First-principles data

Mo3 Nb2 S12 V1, sheet by PBE → density of states within about 0.2 eV of the Fermi energy 0.484 states/eV per atom
O4 Si1 Ti1 (P2), uniaxial strain ε = -3.6% along [010] by r2SCAN → volume 15.7 Å^3/atom
S1 Se1 Sn1, sheet by PET-OMAD-S (machine-learned potential) → wavenumber of the lowest-lying optical phonon at the Brillouin zone centre (negative if imaginary) -84.66 cm^-1
Cu3VO4 (I-42m), +1% uniaxial strain along [100] by PBE → strain energy 0.061 meV per atom, uniaxial stress σ (positive in tension) 0.186 GPa
Cd1 Mg1 S1 Se1 (P3m1), [11-20] axis strained by +3.6%, remaining dimensions unchanged by GLLB-SC → harmonic mean of the directional hole effective masses 0.562 m_0
Ba1 O4 Se1 (F-43m) by SevenNet-0 (machine-learned potential) → formation energy from the elements -1.54 eV per atom [measured: Ba1 O4 Se1 (Pnma): formation enthalpy = -1144 kJ/mol (298.15 K, calorimetry of Selivanova et al.)]
Mg1 S1 (P63mc), (0001)-plane biaxial strain: -2.4% by HSE06@PBE → theoretical electronic band gap 4.70 eV
Ca3In2As4 (Pnnm), -3% biaxial strain in the (010) plane by PBE → theoretical direct gap Eg,dir 0.318 eV
Rh1 S4 Sb1, sheet by LDA → electron affinity (EA) 5.71 eV
3R-CuAlO2 by PBEsol → volume 9.3 Å^3/atom [measured: volume = 10.04 Å³/atom (diffraction)]
Ge1 Hf2 O8 Si1 (I-4), (001)-plane biaxial strain: +1.6% by SevenNet-l3i5 (machine-learned potential) → volume 10.4 Å^3/atom
ordered PdGe0.5Si0.5 (C222) by PBEsol → density of states within about 0.2 eV of the Fermi energy 0.363 states/eV per atom, average electron speed at the Fermi level 5.178 10⁵ m/s
Co1 Si1 (Fm-3m) by revPBE → formation energy from the elements 0.14 eV per atom [measured: Co1 Si1 (P213): formation enthalpy = -100.4 kJ/mol (298 K)]
Nb1 Ta1 Te8 W2 (P-6m2) by rev-vdW-DF2 → formation energy from the elements -0.18 eV per atom
Li2 Mg1 Tl1 (Fm-3m) by PET-MAD-S 1.6 (machine-learned potential) → formation energy from the elements -0.23 eV per atom
B20 RuGe, under 8 GPa pressure by BLYP (remark: doubtful: the gap is so narrow that the bands may be crossed or inverted) → theoretical electronic band gap 0.10 eV [measured: RuGe (B20 cubic, P213) at ambient pressure: band gap = 0.15 eV (ceramic, electrical resistivity)]